Simulation summary

C$_{10}$H$_{20}$MgO$_{12}$ (space group P$\bar{1}$) by rVV10 -> volume 8.5 Å³ per atom [expt.: volume = 8.84 Å³/atom (296 K, diffraction)]